DFT results

With SevenNet-0 (machine-learned potential), we obtain for In2Ga3P4As [Cm] an average volume per atom of 23.4 A^3/atom. With HSE06+D3, we obtain for BrClI2N4Zr4 [Aem2] a mass density of 4.664 g/cc, a mean distance to the closest neighbouring atom of 2.363 Å, a unit cell dimension a of 7.259 Å, a unit-cell edge length b of 8.192 Å and a c-axis length of 18.92 Å. With DFT-PBEsol, we obtain for LiO2 (lithium superoxide) [Pnnm] an average volume per atom of 8.4 A^3/atom. When LiO2 (Pnnm) is measured, the volume is 9.61 Å³/atom (diffraction). Calculations on Pt3ZrTeSe7 [P3m1] (at 1 GPa) with HSE06+D3(BJ) yield a theoretical electronic band gap of 0.00 eV.